Simulation summary

PBE run on hcp Cu, initial space group P-3m1 finished: crystallographic density Dx = 8.722 g/cm³, average nearest-neighbour interatomic distance = 2.576 Å, length of lattice vector a = 2.577 Å, c-axis length = 4.206 Å, shortest distance between copper and a neighbouring atom = 2.576 Å; vs experiment: Cu (fcc, Fm-3m): density = 8.92 g/cm³ (298 K)
PBEsol run on A15 AuTa3 in Pm-3n, under biaxial strain of +0.75% in the (001) plane finished: calculated band gap = 0.00 eV; vs experiment: unstrained AuTa3 (A15, Pm-3n): band gap = 0 eV (a metal, no gap)
MACE-MPA-0 (machine-learned potential) run on RuCoNiGe6 (ruthenium cobalt nickel germanide) in C2/m finished: compression modulus = 125 GPa
LDA (VWN) run on Mg3Bi in Pm-3m (remark: doubtful) finished: mean Fermi velocity ⟨vF⟩ = 9.959 10⁵ m/s
PBE run on PtTe2, sheet, +2.25% uniaxial strain along a shortest lattice vector, other dimensions held finished: VBM depth below vacuum = 4.82 eV
HSE03 run on ScAlN2 in P3m1, at 4 GPa finished: calculated smallest direct gap = 4.288 eV
PBE run on LaFe2B2 (lanthanum iron boride) in Fddd finished: length of lattice vector a = 5.972 Å, unit cell dimension b = 8.809 Å, c-axis length = 9.967 Å
PBE run on tetragonal TiPbO3 in P4mm, uniaxial [001] strain of -0.75% finished: avg. transverse strain εT = 0.140 %
LDA run on wurtzite BP (remark: without LO-TO splitting) finished: ω_max(Γ) = 818 cm^-1; vs experiment: BP (zinc blende, F-43m): highest zone-centre phonon = 794 cm⁻¹ (300 K, Raman scattering)
LDA run on NiOCl, sheet finished: DOS within ~0.2 eV of EF = 0.741 states/eV per atom
PBE run on CSiO4 in C2221 finished: ΔHf = -1.75 eV/atom
PBE+D3(BJ) run on ordered Cd0.5Hg0.5ClBr in P21/m, uniaxial [010] strain of +0.8% (remark: doubtful) finished: mh* (harmonic average over directions) = 1.209 m₀